Simulation summary

With PBE, we obtain for B substituting for Si (next to 4 Ge) in Ge2Si3 (C2/m) (1 in 18) a calculated largest gap near E_F of 0.404 eV and a calculated occupied-unoccupied gap of 0.000 eV. Calculations on a neutral nickel monovacancy (next to 3 Fe, 3 Ni and 6 Pt) in intermetallic FePtNi (#8) (36-atom cell, chemical potentials of the pure elements) with PBE yield a formation enthalpy of 1.4 eV. Calculations on a substitutional cobalt impurity in Fe (#139) (site fraction 1/32) with PBE yield an a of 2.424 Å, a c-axis lattice parameter of 3.665 Å, a mean distance between the dopant and its 12 nearest neighbours of 2.482 Å and a relative change in volume per atom of -0.154 %. With r2SCAN, we obtain for bcc K(111) surface (21.4 Å thick layer) an electron work function of 2.1 eV. As measured, K (Im-3m) has a work function of 2.3 eV (approximate). Calculations on a neutral tungsten monovacancy in tantalum tungsten sulfide (TaWS4) (#187) (24-atom cell, chemical potentials of the pure elements) with PBE+D3(BJ) yield a formation enthalpy of 6.3 eV. Calculations on the (110) surface of IrNi2Cu (Pmmm) (8.5 Å film) with PBE yield a mean nearest-neighbor separation of 2.544 Å, a distance between the top and bottom atomic planes of the slab of 6.479 Å and a minimum interatomic distance of 2.522 Å. With SevenNet-l3i5 (machine-learned potential), we obtain for intermetallic YRh5 (#191) an E_f of -0.3 eV per atom. With PBE, we obtain for the (10-10) surface of barium strontium oxide (BaSr2O3) (#164) (6.4 Å thick layer) (remark: doubtful: it includes the strain energy of another functional's geometry) a surface energy per unit area of 1.3 J/m2. Calculations on intermetallic Nb3Mo4 (#12) with r2SCAN+rVV10 yield a D(E) averaged from about 0.2 eV below to about 0.2 eV above E_F of 0.500 states/eV per atom. With PBEsol, we obtain for hafnium tin oxide (HfSnO4) (#65) an a of 6.784 Å, a unit-cell parameter b of 6.836 Å, a c-axis lattice parameter of 3.199 Å, a density ρ of 8.086 g/cm^3, a mean nearest-neighbor separation of 2.074 Å and a minimum interatomic distance of 2.071 Å. With MACE-MPA-0 (machine-learned potential), we obtain for manganese at the chromium position in molybdenum chromium nitride (Mo3CrN4) (#187) (site fraction 1/4) a ΔE_sub of 0.4 eV. Calculations on ordered In0.5Ga0.5AlO3 (#146) with MACE-MPA-0 (machine-learned potential) yield a C44 of 89.43 GPa. Calculations on the (010) surface of aluminum indium nitride (Al5InN6) (#12) (4.4 Å thick layer) with PBE (remark: doubtful: it includes the strain energy of another functional's geometry) yield a surface energy per unit area of 3.5 J/m2. Calculations on the (001) surface of Cu2NiSn (Cmcm) (4.3 Å film) with PBE yield an electron work function of 4.4 eV. With MS2, we obtain for ordered Hf0.5Ti0.5O2(001) surface (#4) (15.1 Å thick layer) a conduction band minimum below the vacuum level of 1.6 eV. Calculations on calcium tin oxide (Ca2SnO4) (#55) with PBE yield a compression modulus of 117 GPa. Experiment gives Ca2SnO4 (Pbam) a bulk modulus of 125 GPa (orthorhombic Pb2PtO4-type, 300 K, high-pressure synchrotron powder XRD). With PBE, we obtain for Ga3Li2NaS3Se3 (#157) a transverse elastic wave velocity in the polycrystal of 2.291 km/s and a Θ_D (elastic) of 284.6 K. With PBEsol, we obtain for Au substituting for Rh in Li2RhGa (F-43m) (1 in 8) a D(E) averaged from about 0.4 eV below to about 0.4 eV above E_F of 0.350 states/eV per atom. Calculations on tetragonal rutile SnO2(001) surface (8.0 Å thick layer) with PBE+D3 yield a calculated E_g of 0.4 eV. In the lab, bulk SnO2 (rutile, P42/mnm) shows a band gap of 3.8 eV (powder, UV-vis-NIR diffuse reflectance). With LDA, we obtain for scandium lead carbide (Sc3PbC) (#123) (-1.5% biaxial strain in the (001) plane, indexed on the ordered cell) a D(E) averaged from about 0.4 eV below to about 0.4 eV above E_F of 0.454 states/eV per atom. With PBE, we obtain for hexagonal CdCsBr3(10-10) surface (13.2 Å thick layer) a conduction band minimum below the vacuum level of 2.8 eV. Calculations on ordered In0.25Ga0.5Al0.25Sb0.25As0.75 (#8) with r2SCAN yield a calculated E_g of 0.4 eV. Calculations on Al5GaP2Sb4 (#8) with PBEsol yield an a of 15.48 Å, a unit-cell parameter b of 4.179 Å and a c-axis lattice parameter of 10.02 Å. With PBEsol, we obtain for the (100) surface of Ag2CuSn (Pmn21) (4.6 Å film) a surface energy per unit area of 0.8 J/m2. With PBEsol, we obtain for khatyrkite (CuAl2) an a of 5.996 Å, a c-axis lattice parameter of 4.833 Å, a density ρ of 4.492 g/cm^3, a mean nearest-neighbor separation of 2.511 Å and a minimum interatomic distance of 2.416 Å. In experiments on it, a = 6.05, c = 4.88 Å (C16) and the density is 4.27 g/cm³ (θ). With PBE, we obtain for rutile MnF2 (P42/mnm) a largest on-site spin moment of 4.572 μ_B. As measured, MnF2 (P42/mnm) has an ordered moment of 5.04 μB (rutile, single crystal, for Mn, high-energy nonresonant magnetic x-ray diffraction). Calculations on ScInN2 (Cm) with PET-MAD-S 1.6+D3(BJ) (machine-learned potential) yield an E_f of -1.2 eV per atom. With r2SCAN, we obtain for gallium at the germanium position in TiMg2GeO6 (#146) (site fraction 1/4) a calculated largest gap near E_F of 3.724 eV and a calculated occupied-unoccupied gap of 0.000 eV. With SevenNet-l3i5 (machine-learned potential), we obtain for carbon at the nitrogen position in In2NAs (#156) (site fraction 1/9) a ΔE_sub of 1.3 eV. With PW91, we obtain for Li(001) surface (#225) (17.2 Å thick layer) a D(E) averaged from about 0.2 eV below to about 0.2 eV above E_F of 0.514 states/eV per atom. Calculations on Zn6Se2STe3 (#157) with r2SCAN+SOC yield a mixing enthalpy with respect to P3m1 Zn2SeTe and P3m1 Zn2STe of -1.363 meV/atom. Calculations on ordered GaP0.5Sb0.5(11-20) surface (#156) (8.1 Å thick layer) with LDA yield a calculated minimum direct band gap of 1.315 eV.